DFT results

* (0001)-oriented Ag6Al surface (No. 148), thickness t = 11.6 Å: MVS calculated band gap 0.00 eV
* La5ScZn4, (110) film, about 8 Å thick: optPBE-vdW calculated band gap 0.00 eV
* SmNi2Ge2 (No. 139): HSE06 hybrid DFT calculated band gap 0.00 eV
* TaNbMoP3 (No. 38): OFR2 calculated band gap 0.00 eV
* (010)-oriented CdHgS2 surface (No. 26), thickness t = 14.3 Å: WC calculated band gap 0.74 eV
* Hf5Te4 (No. 87): HSE06 hybrid DFT calculated band gap 0.00 eV
* Bi2Sb3GaTe9 (No. 8): optPBE-vdW calculated band gap 0.00 eV
* WPtNi (No. 107): vdW-DF-C09 calculated band gap 0.00 eV
* CaCrNiP2 (No. 22): DFT (PBEsol) calculated band gap 0.00 eV
* HfPtSi (P21/m), (010) surface, 7.8 Å film: HSE06 hybrid DFT calculated band gap 0.00 eV
* Ta2S3, (110) film, about 11 Å thick, with V for the outermost Ta: HSE06 hybrid DFT calculated band gap 0.19 eV
* (100)-oriented Sc2In3GaN6 surface (No. 12), thickness t = 14.4 Å: HISS+SOC calculated band gap 0.44 eV
* (010)-oriented Si4C3Ge surface (No. 26), thickness t = 11.3 Å: HSE06 hybrid DFT calculated band gap 1.07 eV
* (110)-oriented La2PdGa surface (No. 123), thickness t = 7.7 Å: HSE06 hybrid DFT calculated band gap 0.00 eV
* (10-10)-oriented ScPtSn surface (No. 186), thickness t = 7.8 Å: MGGAC calculated band gap 0.00 eV
* lithium peroxide (LiO) (No. 136): HSE06 hybrid DFT calculated band gap 5.49 eV; vs experimental value: LiO (P63/mmc): optical gap = 3.0 eV (powder, 295 K, UV/Vis diffuse reflectance)
* Ba4CuZn (P4/mmm): DFT (PBEsol) calculated band gap 0.00 eV
* (101)-oriented δ′-dititanium nitride surface (No. 141), thickness t = 3.7 Å: r2SCAN+rVV10 calculated band gap 0.00 eV
* Ni2Se3 (No. 167): HISS calculated band gap 0.00 eV
* (0001)-oriented Ni3Cu2Al surface (No. 164), thickness t = 6.2 Å: HSE06 hybrid DFT calculated band gap 0.00 eV
* TaCo2Ni (R-3m), (0001) surface, 12.3 Å film: HSE06 hybrid DFT calculated band gap 0.00 eV
* (100)-oriented InAlAsSb surface (No. 59), thickness t = 7.5 Å: DFT (PBEsol) calculated band gap 0.00 eV
* iridium(IV) sulfide (IrS2) (No. 205): r2SCAN meta-GGA calculated band gap 0.00 eV; vs experimental value: IrS2 (Pnma): optical gap = 0.9 eV (298 K)
* zircon-type gadolinium vanadate: HSE12s calculated band gap 4.73 eV
* (10-10)-oriented MgScCu2 surface (No. 194), thickness t = 7.6 Å: HSE06 hybrid DFT calculated band gap 0.00 eV
* rubidium orthosilicate (Rb4SiO4) (No. 2): r2SCAN meta-GGA calculated band gap 3.23 eV
* PbSn2Se2Te (No. 156): HISS+SOC calculated band gap 0.39 eV
* Y2PtAg (P4/mmm), (110) surface, 5.0 Å film: HSEsol calculated band gap 0.00 eV
* Sc2Se3 (Fddd), (001) surface, 17.1 Å film: HSE06 hybrid DFT calculated band gap 1.68 eV; vs experimental value: bulk Sc2Se3 (Fddd): band gap = 2.13 eV
* Pb5STe4 (R-3m), (11-20) surface, 6.7 Å film: rSCAN calculated band gap 0.16 eV
* CsTlZn2Sb2 (No. 164): HSE06 hybrid DFT calculated band gap 0.87 eV
* Pd2Au4In3, film, in (001) orientation,, roughly 8 angstroms thick, using the ordered phase's crystallographic axes: sX-LDA calculated band gap 0.00 eV